Formula  Space group  Functional  Result  experiment
yavapaiite-type SrGeP2O8  C2/m, No. 12  r2SCAN meta-GGA  mean atomic volume 12.2 A^3/atom  SrGeP2O8 (C2/c): volume 12.17 Å³/atom (293 K, diffraction)
BaYSi4  P6/mmm, No. 191  PET-OMat-S (machine-learned potential)  bulk modulus B_0 62 GPa  -
Ni4Se  P-421c, No. 114  DFT (PBEsol)  heat of formation 0.02 eV per atom  -
WAs2  C2/m, No. 12  OFR2  mean atomic volume 16.9 A^3/atom  -